Simulation summary

1. MgZnSn2O6 (R3): DFT (PBE) harmonic average of the effective mass of holes over crystal directions 2.036 mₑ
2. Ni<sub>2</sub>Cu<sub>3</sub> (C2/m), (001) plane strained biaxially by +1%: DFT (PBE) longest center-to-vertex distance in the Cu coordination polyhedron 2.565 Å, strain along the (001) plane normal -1.067 %
3. Sr<sub>2</sub>PbNbO<sub>6</sub> (P4mm): DFT (PBEsol) (remark: doubtful: it includes the strain energy of another functional's geometry) relative energy E<sub>rel</sub> (reference: P4/mmm structure) -27.15 meV/atom
4. NaAgLu<sub>2</sub>O<sub>4</sub> (I-4m2): DFT (PBEsol) average volume per atom 12.9 A^3/atom
5. ordered W<sub>0.5</sub>Mo<sub>0.5</sub>N (P3m1), (10-10) plane strained biaxially by +1%: revPBE (remark: doubtful) mean Fermi velocity ⟨v<sub>F</sub>⟩ 3.459 10⁵ m/s
6. Hf2Ti2Si3Ge (Pm): DFT (PBE) average volume per atom 16.4 A^3/atom
7. sulvanite Cu<sub>3</sub>NbS<sub>4</sub>, uniaxial strain ε = +2% along [001]: AM05+U harmonic average of the effective mass of holes over crystal directions 0.787 mₑ, energy difference ΔE with respect to the unstrained lattice 2.124 meV/atom, uniaxial stress (tension positive) 1.787 GPa
8. BiSbTe3, sheet, +1.5% biaxial strain in its plane: WC conduction-band effective mass 0.09 mₑ
9. GeSi2 (P3m1), -2.4% biaxial strain in the (11-20) plane, other dimensions held: DFT (PBEsol) (remark: doubtful: the gap is so narrow that the bands may be crossed or inverted) calculated electronic band gap 0.13 eV
10. Au<sub>4</sub>Ag<sub>5</sub>Sn<sub>3</sub> (P3m1), (0001) plane strained biaxially by -1.2%: PET-OMat-S (machine-learned potential) energy difference ΔE with respect to the unstrained lattice 1.919 meV/atom, average in-plane stress (tensile positive) -1.296 GPa
11. ScCrV<sub>2</sub>O<sub>8</sub> (C2/m): PBE+U unit-cell parameter a 8.517 Å, lattice parameter b 5.706 Å, lattice constant c 6.381 Å, angle between the a and c axes of the conventional cell 90.30 °
12. MnFeCo<sub>3</sub>Ni<sub>3</sub> (P4mm): DFT (PBE) formation enthalpy -0.03 eV atom⁻¹
13. ordered MoSe<sub>0.5</sub>Te<sub>1.5</sub> (P3m1), (0001) plane strained biaxially by -2.25%: PBE+D3(BJ) average volume per atom 22.2 A^3/atom
14. ordered Hf<sub>0.5</sub>Ti<sub>0.5</sub>O<sub>2</sub> (P-4m2): revPBE average volume per atom 11.0 A^3/atom
15. CoNiGeSi (P4mm): DFT (PBE) (remark: doubtful) DOS near E<sub>F</sub> (about ±0.2 eV) 0.464 states/eV per atom
16. Li2TaNbO6 (C2), +0.5% uniaxial strain along [010]: DFT (PBE) average volume per atom 12.6 A^3/atom
17. ordered AlSb<sub>0.25</sub>P<sub>0.25</sub>As<sub>0.5</sub> (Pm): DFT (PBEsol) (remark: without LO-TO splitting) top zone-centre optical mode 402 1/cm
18. ReSSe, sheet: DFT (PBE) (remark: doubtful) mean 2D Young's modulus 79.94 N/m
19. TiAl (P4/nmm): MEAM (force field) average volume per atom 16.8 A^3/atom
20. InN: GFN1-xTB (tight binding) average volume per atom 17.4 A^3/atom [measured: volume = 15.39 Å³/atom (diffraction)]
21. quartz (SiO<sub>2</sub>) (P3<sub>2</sub>21): DFT (PBE) average volume per atom 12.8 A^3/atom [measured: volume = 12.57 Å³/atom (diffraction)]
22. Sr<sub>2</sub>CdOsO<sub>6</sub> (Fm-3m): SCAN DOS near E<sub>F</sub> (about ±0.2 eV) 0.387 states/eV per atom, spin polarization near the Fermi level 100 %, maximum site-projected spin moment 1.400 μ_B
23. ordered Sn<sub>0.5</sub>Ge<sub>0.25</sub>Si<sub>0.25</sub>O<sub>2</sub> (C2), (001) plane strained biaxially by -0.5%: DFT (PBEsol) conduction-band effective mass 0.46 mₑ
24. ordered Ba<sub>0.5</sub>Sr<sub>0.5</sub>Hf<sub>0.5</sub>Ti<sub>0.5</sub>O<sub>3</sub> (Pmm2), (001) plane strained biaxially by -3%: optB88-vdW calculated E<sub>g</sub> (direct) 2.880 eV